First-principles data

NOP (space group I2_12_12_1), (101) face by DFT-r2SCAN (remark: may be polar) → surface energy 2.02 J/m2
MgO8SiV2 (space group I-42d) by r2SCAN+U → magnetic moment 0.00 μB/atom
OsB2 (space group P63/mmc) by HSE06+D3 → magnetic moment 0.00 μB/atom
CaCo2Cu2 (space group I4/mmm) by DFT-r2SCAN → volume 15.6 Å³/atom
Al4Si3O12 (space group Pmma) by DFT-r2SCAN → lattice thermal conductivity in its best direction at 300 K by the Boltzmann equation in r2SCAN 30.20 W/(m K)
La3O6Sc (space group R-3) by r2SCAN with the gap of HSE06, with independent particles → highest principal long-wave refractive index 1.97, energy of the single oscillator that stands for its dispersion 9.8 eV
AlH12IrY2 (space group I-42d) by DFT-r2SCAN → magnetic moment 0.00 μB/atom
Al16Li8N32Nb5V3 (space group P1) by SCAN → calculated band gap 2.17 eV
normal spinel In2MgO4 by DFT-r2SCAN → bulk modulus 148 GPa
In3Li2Sn3 (space group P-3m1), (0001) face by DFT-r2SCAN → surface energy 0.46 J/m2
Ba3Hg2KO12Sb2 (space group Pn-3m) by r2SCAN+rVV10 → density 7.39 g/cm³, energy above competing phases 122 meV/atom, cohesive energy 4.17 eV/atom, states at Fermi level 0.38 per eV per atom
α-P2Zn3, carriers: both by HSE06 with spin-orbit coupling where it matters, averaged at 300 K → mean hole mass in HSE06 0.46 mₑ
FOV (space group Pnma) by r2SCAN+U → formation energy -2.81 eV/atom
SnS (space group P213), temperature: 300, bands: hse06, carriers: holes, doping: 19 by strained cells' levels (r2SCAN, without spin-orbit coupling) → holes' deformation potential 1.7 eV
Mo2O6·H2O (space group Cm) by DFT-r2SCAN → magnetic moment 0.00 μB/atom
Ca4Mn8Na4Sb5Sn3 (space group P4mm) by DFT-r2SCAN (remark: metallic, and in good metals electrons carry most of the heat) → Debye mean of the sound speeds 2.57 km/s, highest sound speed in any direction 4.30 km/s, lowest sound speed in any direction 2.12 km/s, acoustic impedance of a polycrystal 18.3 MRayl, least lattice thermal conductivity at 300 K by Cahill's model 0.54 W/(m K)
B3NZr3 (space group R3m) by DFT-r2SCAN → density 6.43 g/cm³, energy above competing phases 30 meV/atom, cohesive energy 7.01 eV/atom, states at Fermi level 0.31 per eV per atom
Zr4MoGe3 (space group P-31m) by phonons alone in PBEsol, at 300 K → mean free path of electrons at 300 K 3.3 nm
YTiRuO6 (space group P21/m) by HSE06, on the structure from r2SCAN, of the electrons alone, at long wavelengths → refractive index 2.300, birefringence 0.285
ordered W0.25Mo0.75Se2 (space group P-6m2) by r2SCAN+rVV10 → magnetic moment 0.00 μB/atom
GeNbRh (space group P-62m), (11-21) face by r2SCAN+rVV10 → surface energy 2.12 J/m2
S2Si (space group P4_2/nmc) by r2SCAN+rVV10 → volume 20.9 Å³/atom [measured: S2Si (I-42d): volume = 21.34 Å³/atom (diffraction)]
NdO12Sb5 (space group R-3m) by DFT-HSE06 (remark: 4f levels left out) → calculated band gap 4.66 eV
FLi2O2V (space group P-3m1) by r2SCAN+U → density 3.69 g/cm³, energy above competing phases 4 meV/atom